DFT results

Within HSE06, Ca2ScNbO6 (Fm-3m) (remark: without LO-TO splitting) is found to have a top zone-centre optical mode of 914 1/cm. Ba₂RuAlO₆ (Fm3̄m) was studied in HSE06 (remark: not the ground state), where its net spin moment equals 0.3 μ_B/atom. SrTaNO2 (P4mm) was studied in SevenNet-l3i5 (machine-learned potential), where its arithmetic mean of the Voigt and Reuss shear moduli equals 75.22 GPa, its VRH-averaged elastic modulus E equals 190.2 GPa, its stiffness matrix element C11 equals 328.1 GPa, its stiffness matrix element C12 equals 103.8 GPa, its stiffness matrix element C13 equals 95.33 GPa and its stiffness matrix element C33 equals 121.3 GPa. Ti₂PdAgAl₂ (P6̄m2) was studied in GGA-PBEsol, where its volume per atom equals 16 A^3/atom. Within HSE06+D3(BJ), ordered SiS₀.₅Te₁.₅ (Cm) is found to have a volume per atom of 30 A^3/atom. Ag₆N₂O₆SeS (R3) was studied in MACE-MPA-0 (machine-learned potential), where its formation energy from the elements equals -0.3 eV per atom. Within GGA-PBEsol, Li₄CaBi₂ (R3̄m) (remark: doubtful) is found to have an εs of 22. SrEuAu₂P₂ (Imm2) was studied in GGA-PBEsol, where its density ρ equals 8.849 g/cm³, its avg. NN distance rNN equals 2.694 Å, its lattice constant a equals 4.262 Å, its lattice parameter b equals 16.56 Å, its lattice constant c equals 7.399 Å and its average distance from the Eu site to its 12 nearest neighbors equals 3.210 Å. Within r2SCAN+rVV10, CuZnAs (Cmcm) is found to have a density ρ of 6.973 g/cm³, an avg. NN distance rNN of 2.540 Å, a lattice constant a of 2.802 Å, a lattice parameter b of 17.11 Å, a lattice constant c of 4.050 Å and an average distance from the As site to its 6 nearest neighbors of 2.638 Å. Cd₄HgSeTe₄ (R3m) was studied in Stillinger-Weber (force field), where its lowest optical-branch frequency at the BZ center (negative for an imaginary mode) equals 27.69 1/cm. Within PET-MAD-S 1.6 (machine-learned potential), L12 ZrRh3 (Pm-3m) (+3.6% biaxial strain in the (111) plane) is found to have a volume per atom of 16 A^3/atom. When unstrained ZrRh3 (Pm-3m) is measured, the volume is 15.14 Å³/atom (diffraction). RbNaAuBi (Ama2) was studied in GGA-PBEsol (remark: without LO-TO splitting), where its top zone-centre optical mode equals 154 1/cm. MgCd₄Se₂Te₃ (R3m) was studied in r²SCAN, where its volume per atom equals 32 A^3/atom. Within GGA-PBEsol, Cs₂LiAlCl₆ (Fm3̄m) (+2.25% biaxial strain in the (111) plane, other dimensions held) is found to have an elastic strain energy of 4.487 meV atom⁻¹ and a mean in-plane stress (negative in compression) of 1.204 GPa. Y₆Mg₂AlIn₃ (I4mm) was studied in PET-MAD-S 1.6 (machine-learned potential) (remark: without LO-TO splitting), where its top zone-centre optical mode equals 226 1/cm. anatase TiO2 (I41/amd) was studied in HISS, where its calculated minimum direct band gap equals 4.765 eV. As measured, TiO2 (I41/amd) has a smallest direct gap of 3.98 eV (anatase, experiment quoted from earlier work).